Computed values

| Compound | Space group | System | Functional | Remark | Top optical phonon [cm-1] | lab value |
|---|---|---|---|---|---|---|
| WMo2 | P-3m1 | +3.6% biaxial strain in the (0001) plane | DFT-r2SCAN | without LO-TO splitting | 211 | - |
| K2NiF4-type Sr2TiO4 | - | (100) biaxial strain, ε = +1.5% | DFT-PBEsol | without LO-TO splitting | 555 | unstrained Sr2TiO4 (I4/mmm): highest zone-centre phonon = 578 cm⁻¹ (powder, Raman) |
| CuBi2 | I4/mmm | on the lattice of CuIn2 | PBE+D3(BJ) | without LO-TO splitting | 160 | - |
| GaAl2N3 | P3m1, No. 156 | - | CHGNet 0.3.0+D3(BJ) (machine-learned potential) | without LO-TO splitting | 718 | - |
| WMoN2 | Pmm2, No. 25 | - | MACE-MPA-0 (machine-learned potential) | without LO-TO splitting | 631 | - |
| MgHfO3 | R32, No. 155 | - | MACE-MPA-0+D3(BJ) (machine-learned potential) | without LO-TO splitting | 679 | - |
| SrMg2N2 | P-3m1, No. 164 | - | DFT-PBE | without LO-TO splitting | 476 | - |
| NaNbCl6 | - | atomically thin sheet | PET-OMat-S (machine-learned potential) | without LO-TO splitting | 386 | - |
| ReO3-type WO3 | - | uniaxial strain ∥ [001]: +1.6% | DFT-PBEsol | without LO-TO splitting | 576 | - |
| rhombohedral GeSe | - | - | DFT-PBEsol | without LO-TO splitting | 116 | GeSe (gamma, hexagonal layered, P63mc): highest zone-centre phonon = 269 cm⁻¹ (Raman spectroscopy) |
| NbZrN2 | P4/mmm | on the lattice of HfZrN2 | PET-OMAD-S (machine-learned potential) | without LO-TO splitting | 476 | - |
| LaRu2Ge2 | I4/mmm, No. 139 | (110) biaxial strain, ε = +1% | DFT-PBEsol | without LO-TO splitting | 286 | - |
| Mn3Co4 | R-3m, No. 166 | - | MEAM (force field) | without LO-TO splitting | 255 | - |
| RuCo2NiSi8 | Cm, No. 8 | - | SevenNet-0 (machine-learned potential) | doubtful: it relaxed to a cell whose proportions differ from the given one's by over 8%; without LO-TO splitting | 373 | - |
| moganite (SiO2) | - | - | DFT-PBEsol | without LO-TO splitting | 1176 | SiO2 (rutile (stishovite), P42/mnm): highest zone-centre phonon = 967 cm⁻¹ (Raman scattering) |
| t-Se | - | (11-20) biaxial strain, ε = -2% | PBE+D3(BJ) | without LO-TO splitting | 209 | unstrained Se (trigonal selenium, P3121): highest zone-centre phonon = 237 cm⁻¹ (single crystal, A1, Raman) |